Simulation summary

beta-potassium silyl, compare: mixture
functional: BEEF-vdW
remark: relaxed again to a volume 9% larger than its try's
formation energy in BEEF-vdW: -0.145 eV per atom
spread of the formation energy over BEEF-vdW's ensemble: 0.092 eV per atom
spread of the energy above the mixture of its competing phases: 21 meV per atom
share of the ensemble in which it lies below the mixture of its competing phases: 24 %

Heusler FeCo$_{2}$Si, compare: elements
functional: BEEF-vdW
formation energy in BEEF-vdW: -0.348 eV per atom
spread of the formation energy over BEEF-vdW's ensemble: 0.117 eV per atom
lab value: formation enthalpy = -154 kJ/mol, or -0.398 eV/atom (powder, 298 K, high-temperature direct synthesis calorimetry)

Ta$_{5}$N$_{6}$ [P6$_{3}$/mcm, #193], compare: mixture
functional: BEEF-vdW
formation energy in BEEF-vdW: -1.036 eV per atom
spread of the formation energy over BEEF-vdW's ensemble: 0.210 eV per atom
spread of the energy above the mixture of its competing phases: 39 meV per atom
share of the ensemble in which it lies below the mixture of its competing phases: 40 %